## EuZnGeS4 in Fddd
GGA-PBE results
E_f: -0.95 eV/atom

## MnP-type CoP
OFR2 results
E_f: -0.59 eV/atom
experiment: formation enthalpy -35 kcal/mol (298 K)

## RbSc(SeO3)2 in #186
BEEF-vdW results
computed bandgap energy: 4.15 eV
experiment: optical gap 4.9 eV (298 K, UV-vis diffuse reflectance)

## Sb2O5 in C2/c
HSE results
average volume per atom: 11.5 Å³ per atom
experiment: volume 11.37 Å³/atom (diffraction)